beta-Ga2O3 in C2/m, (100) surface, 6.0 Å film / PW91 / electron affinity 4.8 eV [measured: electron affinity = 4 eV (single crystal, (100) face, photoemission spectroscopy)]
MgHfTa2O8 in C2 / HSE06@PBE / computed widest gap near the Fermi level 5.734 eV / computed gap between filled and empty levels 5.734 eV
hafnia in Pca2₁ / GGA-PBEsol / computed smallest direct gap 4.556 eV [measured: HfO2 (monoclinic, P21/c): smallest direct gap = 5.61 eV (powder, 300 K, diffuse reflectance)]
GaInN₂ in Cm, (0 1 0) face, 6.7 Å film / vdW-DF2 / ionization potential 5.7 eV
Bi₅Ni₆Sb in R32 / SevenNet-l3i5 (machine-learned potential) / bulk modulus 91 GPa
NiRe₃, film with its surfaces parallel to the (0001) planes, about 9 Å thick / PW91 / density of states within about 0.2 eV of the Fermi level 0.655 states/eV per atom
Cu₂Si₂Th in I4/mmm, (1 0 0) face, 4.1 Å film / r²SCAN / work function 4.0 eV
C in R-3m, sheet, 3 layers / rev-vdW-DF2 / cleavage energy 0.4 J/m²
iron(III) tantalate in P2₁/c, (0 0 1) face, 7.6 Å film / GGA-PBEsol (remark: not the ground state; doubtful) / surface energy 1.2 J/m²
alpha-germanium nitride, V_N (q = 0) (site 2 of 4), 28-atom cell, Ge-rich / r²SCAN / formation energy 3.0 eV
Cd₃MgO₆Zn₂ in C2 / GGA-PBEsol / volume 14 Å³ per atom
Ge3Si5 in P3m1, neutral Ge interstitial, 32-atom cell / GGA-PBEsol / largest shift of a host atom 2.526 Å